formula, space group, system, method, remark, result, observed
SnSiO4, Cmmm, -, PET-OMat-S+D3(BJ) (machine-learned potential), without LO-TO splitting, top optical phonon 815 cm⁻¹, -
Sn2GeTe3, "P-3m1, #164", -, PET-MAD-S 1.6 (machine-learned potential), -, volume 30.5 Å³ per atom, -
ordered Ta0.4Nb0.6N, "P-6m2, #187", -1.5% biaxial strain in the (0001) plane, DFT (r2SCAN), -, calculated band gap 0.00 eV, -
Li4BaMgSi2, "Pmm2, #25", -2.4% biaxial strain in the (100) plane, DFT (PBEsol), -, volume 19.7 Å³ per atom, -
CuAu-ordered InGaSb2, P-4m2, -1.2% uniaxial strain along [100], DFT (PBEsol), -, volume 31.4 Å³ per atom, -
Mn3Fe4Co, "C2/m, #12", -2% uniaxial strain along [100], DFT (PBEsol), -, "density of states within about 0.2 eV of the Fermi level 0.993 states/eV per atom; spin polarisation near the Fermi level 46.91 %; largest spin moment on one atom 2.368 μB; energy relative to the unstrained cell 4.195 meV/atom; uniaxial stress, positive in tension -5.905 GPa", -
ordered W0.5Mo0.5S2, "P-6m2, #187", -1.5% biaxial strain in the (0001) plane, B3PW91, -, calculated smallest direct gap 2.810 eV, "unstrained W0.5Mo0.5S2 (alloy, 2H, P63/mmc): smallest direct gap 1.94 eV (80 K, reflectance spectroscopy)"
InScN2, P-4m2, -, DFT (PBEsol), -, bulk modulus 141 GPa, -
GaAlNAs, "P3m1, #156", -, DFT (PBEsol), -, volume 16.1 Å³ per atom, -
GaAlO3, "R3c, #161", +3% uniaxial strain along [0001], SevenNet-l3i5 (machine-learned potential), -, "energy relative to the unstrained cell 8.595 meV/atom; uniaxial stress, positive in tension 9.850 GPa", -
Ge2SbScTe5, "P3m1, #156", -1% uniaxial strain along [1-100], rev-vdW-DF2, -, mean transverse strain 0.265 %, -
ordered Ta0.5Nb0.5N, "Ama2, #40", +1.6% biaxial strain in the (100) plane, DFT (PBE), -, volume 11.2 Å³ per atom, -
K2CdSe2O6, R-3m, -, DFT (PBE), -, mean electron mass 0.61 electron masses, -
SnSi5C2Ge4, Cm, +2.4% uniaxial strain along [100], DFT (PBE), -, longest distance from C to its first shell of neighbours 2.277 Å; mean transverse strain -0.603 %, -
MnCo2Ni, "Pmm2, #25", -, DFT (PBE), -, volume 11.1 Å³ per atom, -
rock-salt SnSe, -, -, RPBE, -, bulk modulus 44 GPa, "SnSe (alpha-SnSe, GeS type, orthorhombic Pnma): bulk modulus 31.1 GPa (synchrotron powder XRD in DAC)"